First-principles data

Ge3As2Te6 (R-3m) was studied in r2SCAN+rVV10, averaged at 300 K, where its average hole effective mass equals 0.20 m_e.
Within r2SCAN+rVV10, averaged at 300 K, SnAs2S (P2_1/m) is found to have an average hole effective mass of 0.67 m_e.
lutetium bromide (LuBr3) (R-3) was studied in a calculation of effective masses (r2SCAN on HSE06+D3's structure, without spin-orbit coupling), where its average hole effective mass equals 1.22 m_e, its conduction-band density of states effective mass equals 5.72 m_e, its effective electron mass mn* in the direction of lowest mass equals 0.98 m_e, its effective electron mass mn* in the direction of largest mass equals 16.56 m_e, its vertical energy gap from the conduction band edge to the next band up equals 0.44 eV and its m*_DOS,h equals 1.78 m_e.
Within r2SCAN, averaged at 300 K, palladium zirconium sulfide (PdZr2S4) (Pm) is found to have an average hole effective mass of 0.83 m_e.
hexagonal LiZnSb (P6_3mc) was studied in a calculation of effective masses (r2SCAN on HSE06's structure, without spin-orbit coupling), where its average hole effective mass equals 0.21 m_e, its conduction-band density of states effective mass equals 0.38 m_e, its effective electron mass mn* in the direction of lowest mass equals 0.15 m_e, its effective electron mass mn* in the direction of largest mass equals 1.06 m_e, its vertical energy gap from the conduction band edge to the next band up equals 0.50 eV and its m*_DOS,h equals 0.44 m_e.
Na2MgSn (P63/mmc) was studied in r2SCAN+rVV10, averaged at 300 K, where its average hole effective mass equals 0.52 m_e.
When ZnSe (F-43m) is measured, the hole mass is 0.6 m_e (density-of-states). Within r2SCAN, averaged at 300 K, sphalerite ZnSe is found to have an average hole effective mass of 0.65 m_e.
In the lab, YNiBi (F-43m) shows a hole mass of 0.4 m_e (powder, 300 K, density-of-states mass from Seebeck and Hall data). half-Heusler YNiBi (F-43m) was studied in r2SCAN+rVV10, averaged at 300 K, where its average hole effective mass equals 0.28 m_e.
Cu3TeI (Pmm2) was studied in r2SCAN+rVV10, averaged at 300 K, where its average hole effective mass equals 0.55 m_e.
Tl5S2I (I4/mcm) was studied in r2SCAN+rVV10, averaged at 300 K, where its average hole effective mass equals 0.43 m_e.
Within r2SCAN+rVV10, averaged at 300 K, Na2GeSeCl2 (P2_1/m) is found to have an average hole effective mass of 0.22 m_e.
Within a calculation of effective masses (r2SCAN on HSE06's structure, without spin-orbit coupling), strontium tin oxide (SrSnO3) (Imma) is found to have an average hole effective mass of 1.81 m_e, a conduction-band density of states effective mass of 0.34 m_e, an effective electron mass mn* in the direction of lowest mass of 0.31 m_e, an effective electron mass mn* in the direction of largest mass of 0.37 m_e, a vertical energy gap from the conduction band edge to the next band up of 3.80 eV and a m*_DOS,h of 4.36 m_e.